First-principles data

Within SCAN0, LaNaS2 (space group R3m) is found to have a calculated band-gap energy of 4.30 eV. Within r2SCAN+D3(BJ)-ATM, Ga<sub>2</sub>BNAs<sub>2</sub> (space group Cm) is found to have a calculated band-gap energy of 0.00 eV. AlGa<sub>2</sub>PTe<sub>3</sub> (space group Cm) was studied in PBEsol0, where its calculated band-gap energy equals 1.40 eV. Al<sub>2</sub>PAs (space group P3m1) (biaxially strained by +1.2% in the (0001) plane) was studied in TASK, where its calculated band-gap energy equals 2.77 eV. Within hybrid DFT (HSE06), AlCdAsS (space group R3m) (at the lattice parameters of CdAlSbS) is found to have a calculated band-gap energy of 1.47 eV. Within hybrid DFT (HSE06), ZnHg<sub>3</sub>Cd<sub>2</sub>S<sub>6</sub> (space group Cm) is found to have a calculated band-gap energy of 1.25 eV. Sn2OH2 (space group C2/m) (on the lattice of Sn2OF2) was studied in optB86b-vdW, where its calculated band-gap energy equals 0.23 eV. Bi<sub>3</sub>Pt<sub>4</sub>La<sub>4</sub>Sb (space group Imm2) was studied in hybrid DFT (HSE06), where its calculated band-gap energy equals 0.00 eV. Within DFT (LDA), Cs<sub>2</sub>Sb<sub>2</sub>STe<sub>3</sub> (space group P1) is found to have a calculated band-gap energy of 1.20 eV. pyrophyllite dehydroxylate (Al<sub>2</sub>Si<sub>4</sub>O<sub>11</sub>) was studied in sX-LDA, where its calculated band-gap energy equals 5.79 eV. Cd<sub>2</sub>Si<sub>2</sub>PAs<sub>3</sub> (space group C2) was studied in HISS+SOC, where its calculated band-gap energy equals 1.99 eV. Within hybrid DFT (HSE06), CdB2O4 (space group Cccm) (+0.8% uniaxial strain along [100]) is found to have a calculated band-gap energy of 4.93 eV. Within rev-vdW-DF2, Mg5Ag3 (space group Cmmm) is found to have a calculated band-gap energy of 0.00 eV. Ga7NP3As3 (space group R3m) was studied in MS0, where its calculated band-gap energy equals 0.00 eV. cesium hexafluoronickelate(IV) (space group Fm-3m) was studied in DD-RSH-CAM, where its calculated band-gap energy equals 8.35 eV. Within SOGGA, Ga<sub>2</sub>Ni<sub>4</sub>LaY (space group P-6m2) is found to have a calculated band-gap energy of 0.00 eV. Within r2SCAN+SOC, Ir<sub>2</sub>Sc<sub>3</sub>YMg<sub>4</sub> (space group Amm2) is found to have a calculated band-gap energy of 0.00 eV. Within hybrid DFT (HSE06), Pd<sub>2</sub>ReTi<sub>3</sub> (space group P4/mmm) (at the lattice parameters of Ti<sub>3</sub>ReNi<sub>2</sub>) is found to have a calculated band-gap energy of 0.00 eV. Within M05-2X, c-boron arsenide is found to have a calculated band-gap energy of 3.92 eV. In the lab, it shows a band gap of 1.83 eV (zincblende, single crystal, UV-Vis transmission). lanthanum tungsten nitride (space group P2<sub>1</sub>/m) was studied in DFT (r2SCAN), where its calculated band-gap energy equals 2.00 eV. In the lab, LaWN3 (R3c) shows a band gap of 1.2 eV (powder). Within DFT (r2SCAN), Zn<sub>4</sub>BeS<sub>5</sub> (space group I-4m2) (biaxially strained by -1.2% in the (001) plane) is found to have a calculated band-gap energy of 3.11 eV. Pt<sub>4</sub>Ti<sub>2</sub>HfAs<sub>4</sub> (space group I-42m) was studied in DFT (LDA), where its calculated band-gap energy equals 0.53 eV. Zn<sub>2</sub>Nb (space group P6/mmm) was studied in hybrid DFT (HSE06), where its calculated band-gap energy equals 0.00 eV. Within DFT (r2SCAN), InCd<sub>2</sub>KSe<sub>4</sub> (space group I-42m) (biaxially strained by +3% in the (001) plane) is found to have a calculated band-gap energy of 0.79 eV. magnesium metasilicate (space group R32) (2 GPa) was studied in LMBJ, where its calculated band-gap energy equals 7.21 eV. In experiments on MgSiO3 (enstatite, Pbca) at ambient pressure, the band gap is 8.8 eV (300 K, normal-incidence specular reflectance). Ga<sub>2</sub>CuAgTi<sub>2</sub> (space group P-6m2) (12 GPa) was studied in hybrid DFT (HSE06), where its calculated band-gap energy equals 0.00 eV. Within PBE0, CeNa<sub>2</sub>CsCl<sub>6</sub> (space group R3) is found to have a calculated band-gap energy of 5.69 eV. Within hybrid DFT (HSE06), Al<sub>3</sub>Ir<sub>5</sub> (space group Cmmm) (at the lattice parameters of Pt<sub>5</sub>Al<sub>3</sub>) is found to have a calculated band-gap energy of 0.00 eV. Ca<sub>6</sub>S<sub>5</sub>Te (space group C2/m) was studied in GW (G₀W₀@r2SCAN), where its calculated band-gap energy equals 3.90 eV. Within DD-RSH-CAM, Cu2ZnCdV2O8 (space group C2/m) (+4.5% biaxial strain in the (001) plane, other dimensions held) is found to have a calculated band-gap energy of 3.41 eV. Hf2GaC (space group R-3m) (-0.75% uniaxial strain along [11-20]) was studied in hybrid DFT (HSE06), where its calculated band-gap energy equals 0.00 eV. Within hybrid DFT (HSE06), enargite-type copper thiophosphate (biaxially strained by -1.6% in the (001) plane) is found to have a calculated band-gap energy of 2.30 eV.